compound, symmetry, system, theory, remark, result, experiment
NaNbS2, P-6m2, -, HSE06 hybrid DFT, -, bulk modulus 85 GPa, -
Au2CuSb4, R-3m, -, HSE06 hybrid DFT, without LO-TO splitting, highest-frequency Γ mode without LO–TO splitting 164 cm⁻¹, -
ordered Ba₁.₅Sr₀.₅PdO₃, "C2, no. 5", -, mBEEF, -, calculated Eg (direct) 0.814 eV, -
Cd₂CrAlO₅, "Ima2, no. 46", -, PBE+U, -, magnetization M 0.33 Bohr magnetons per atom, -
PdNi6Ag3Sn2, P-3m1, -, DFT (PBEsol), -, volume per atom 13.7 A^3/atom, -
WV₂S₆, "C2/m, no. 12", -, r²SCAN+rVV10, -, DOS within ~0.2 eV of EF 0.378 states/eV per atom, -
KPF₆, "R3̄, no. 148", -, r2SCAN meta-GGA, -, volume per atom 13.0 A^3/atom, KPF6 (Pa-3): volume 14.32 Å³/atom (diffraction)
TaCo₂, "Fd3̄m, no. 227", no spin, DFT-LDA, -, DOS within ~0.2 eV of EF 1.537 states/eV per atom, -
LaIn2BiSe4, P2/m, -, SOGGA, -, volume per atom 28.5 A^3/atom, -
Hf2Ir2Co2InSn, P-4m2, on the lattice of Hf2Ir2Co2ZnIn, r2SCAN meta-GGA, -, optical reflectance for 589 nm light 41.52 %; n at 589 nm 4.306; absorption index k at 589 nm 1.140; n at 193 nm 1.847; absorption index k at 193 nm 2.499, -
InBPSb, "P3m1, no. 156", -2.4% uniaxial strain along [1-100], HSE06 hybrid DFT, -, calculated Eg (direct) 1.170 eV, -
PtLi₈, "I4/mmm, no. 139", -, r2SCAN meta-GGA, -, c 4.066 Å; crystal density 2.731 g/cm^3; maximum distance from Pt to its first-shell neighbors 2.735 Å, -
Au3PdIn2, P3m1, -, DFT (PBEsol), -, heat of formation -0.11 eV atom⁻¹, -
Gd₂Co₂B₃C, "P1, no. 1", at 1.5 GPa, DFT (PBEsol), -, volume per atom 12.8 A^3/atom, -
Pu₂Pt₂Ga, "P4/mbm, no. 127", -, r²SCAN-L, not the ground state, magnetization M 2.01 Bohr magnetons per atom, -
MoTi₃S₄Se₄, "P3m1, no. 156", on the lattice of MoSn3S4Se4, HSE06 hybrid DFT, -, calculated band gap Eg 0.00 eV, -